Calculated properties

| Crystal | Space group | System | Functional | Result | measured |
|---|---|---|---|---|---|
| Sc3C2 | P-3m1 | - | r²SCAN | unit-cell parameter a 3.366 Å; cell length c 8.485 Å; density ρ 3.169 g/cm³; mean nearest-neighbor separation 2.242 Å; shortest Sc nearest-neighbor distance 2.196 Å | - |
| Ba2IrO4 | I4/mmm | biaxially strained by +0.5% in the (110) plane | r²SCAN | unit-cell parameter a 4.013 Å; cell length c 13.42 Å; density ρ 8.156 g/cm³; mean nearest-neighbor separation 2.222 Å; shortest Ba–neighbor distance in the first coordination shell 2.703 Å; maximum distance from Ba to its first-shell neighbors 2.852 Å | unstrained Ba2IrO4 (K2NiF4-type layered perovskite, tetragonal, I4/mmm): a = 4.03, c = 13.333 Å |
| InGa2AlAs4 | Pmm2 | - | HSE | unit-cell parameter a 4.085 Å; lattice parameter b 4.089 Å; cell length c 11.61 Å; density ρ 4.974 g/cm³; mean nearest-neighbor separation 2.488 Å; shortest In–neighbor distance in the first coordination shell 2.608 Å | - |
| Ba2CuO3 | Immm | biaxially strained by +0.75% in the (001) plane | r²SCAN | unit-cell parameter a 3.830 Å; lattice parameter b 4.148 Å; cell length c 12.98 Å; density ρ 6.223 g/cm³; mean nearest-neighbor separation 2.195 Å; shortest O–neighbor distance in the first coordination shell 1.908 Å | - |
| WMoO4 | Cmmm | -0.75% uniaxial deformation along [001] | r²SCAN | unit-cell parameter a 6.983 Å; lattice parameter b 7.013 Å; cell length c 2.675 Å; density ρ 8.716 g/cm³; mean nearest-neighbor separation 1.963 Å; shortest O–neighbor distance in the first coordination shell 1.941 Å | - |
| GaAlNAs | P3m1 | at 3 GPa | r²SCAN | unit-cell parameter a 3.544 Å; cell length c 5.909 Å; density ρ 4.796 g/cm³; mean nearest-neighbor separation 2.043 Å; shortest Al–neighbor distance in the first coordination shell 1.867 Å; maximum distance from Al to its first-shell neighbors 1.867 Å | - |
| Mo2RhCo | Pmmm | - | r²SCAN | unit-cell parameter a 2.685 Å; lattice parameter b 3.791 Å; cell length c 5.356 Å; density ρ 10.77 g/cm³; mean nearest-neighbor separation 2.616 Å; shortest Co–neighbor distance in the first coordination shell 2.654 Å | - |
| Al5P4As | Imm2 | - | r²SCAN | unit-cell parameter a 3.898 Å; lattice parameter b 19.49 Å; cell length c 5.510 Å; density ρ 2.647 g/cm³; mean nearest-neighbor separation 2.377 Å; shortest Al–neighbor distance in the first coordination shell 2.368 Å | - |
| BaSr3O4 | Pm-3m | - | HSE | unit-cell parameter a 5.264 Å; density ρ 5.286 g/cm³; mean nearest-neighbor separation 2.632 Å; shortest Sr–neighbor distance in the first coordination shell 2.632 Å; maximum distance from Sr to its first-shell neighbors 2.632 Å | - |
| Y2LuAlS6 | R3 | - | r²SCAN | unit-cell parameter a 6.663 Å; cell length c 17.62 Å; density ρ 4.206 g/cm³; mean nearest-neighbor separation 2.523 Å | - |
| Al2NP | Pmn21 | - | r²SCAN | unit-cell parameter a 3.424 Å; lattice parameter b 6.170 Å; cell length c 5.534 Å; density ρ 2.810 g/cm³; mean nearest-neighbor separation 2.016 Å; shortest Al–neighbor distance in the first coordination shell 1.910 Å | - |
| MgHgZnCdTe4 | Cm | - | HSE | unit-cell parameter a 16.85 Å; lattice parameter b 4.542 Å; cell length c 7.884 Å; density ρ 5.685 g/cm³; mean nearest-neighbor separation 2.748 Å; conventional-cell β 117.9 deg | - |